First-principles data

| Compound | System | Functional | Mean electron effective mass [m_e] | measured |
|---|---|---|---|---|
| cubic perovskite strontium titanate | +3% uniaxial strain along [111], other dimensions held | DFT-PBEsol | 0.56 | SrTiO3 (Pm-3m): electron mass 1.5 mₑ (a cyclotron mass, at a low temperature, by quantum oscillations, on electron-doped single crystals) |